hexagonal RbAc6P5Te2 [P6_3/mmc] was studied in DFT-HSE06, where its volume equals 34.1 Å³/atom. tetragonal Mg7Pt8Tl [I4/mmm] was studied in DFT-r2SCAN, where its volume equals 15.8 Å³/atom. Within DFT-r2SCAN, orthorhombic Y2HfN3 [Fddd] is found to have a volume of 13.4 Å³/atom. When Sr3Ge2As4 (P21/c) is measured, the volume is 27.21 Å³/atom (diffraction). Within DFT-PBEsol, triclinic Sr3Ge2As4 [P-1] is found to have a volume of 26.8 Å³/atom.